DFT results

Task: estimate the DD-r2SCANH result for rhombohedral C3H12GaN in R3m, #160 (at 8 GPa).
Answer: calculated band gap 8.13 eV

Q: What does HSE06 give for monoclinic GaAgSeSO8 in Cm, #8?
A: The calculated band gap is 3.74 eV.

Q: What does PBE0 give for CaMn3SiGe3O12 in R-3 (remark: not the ground state)?
A: The calculated band gap is 3.53 eV.

Task: estimate the GW (G₀W₀@r2SCAN) result for rhombohedral Te2Se in R3m, #160.
Answer: calculated band gap 0.72 eV

Q: What does DD-r2SCANH give for monoclinic C4H8N2S4 in C2/m, #12?
A: The calculated band gap is 2.43 eV.

Q: What does PBEsol+D3 give for orthorhombic Rb3CsP2I10 in Pmm2, #25?
A: The calculated band gap is 1.81 eV.

Task: estimate the vdW-DF-cx result for orthorhombic Co2MoHfSi4 in Pmmm, #47.
Answer: calculated band gap 0.00 eV

Q: What does HSE06 give for Co7Mo6 mu phase?
A: The calculated band gap is 0.00 eV.

Q: What does PBEsol give for tetragonal Al4NiSc2Ge2 in I4/mmm, #139?
A: The calculated band gap is 0.00 eV.

Task: estimate the HSE06 result for β-Ga2Se3 in Cc, #9 (+2% uniaxial strain along [001], other dimensions held).
Answer: calculated band gap 2.09 eV
In experiments on unstrained Ga2Se3 (β, Cc), the band gap is 2.04 eV (77 K, indirect, electroabsorption).

Task: estimate the LDA result for B2 InTe (at 1.5 GPa).
Answer: calculated band gap 0.00 eV
As measured, InTe (I4/mcm) at ambient pressure has a band gap of 0.22 eV (polycrystal, optical absorption).

Q: What does sX-LDA give for tetragonal CdSn4S4Te in I4/m, #87 (on the lattice of Pb4CdS4Te)?
A: The calculated band gap is 0.56 eV.

Q: What does HSE06 give for ε-FeSi (+1.5% uniaxial strain along [110])?
A: The calculated band gap is 1.45 eV.
When unstrained FeSi (ε, B20, P213) is measured, the band gap is 0.06 eV.

Task: estimate the HISS result for rhombohedral Ga4AlNP4 in R3m, #160 (-4.5% biaxial strain in the (0001) plane).
Answer: calculated band gap 1.06 eV

Task: estimate the TM result for triclinic YLiI4 in P-1, #2.
Answer: calculated band gap 2.49 eV

Task: estimate the HSE06+D3(BJ) result for orthorhombic CH2ClI in Pna21, #33.
Answer: calculated band gap 4.64 eV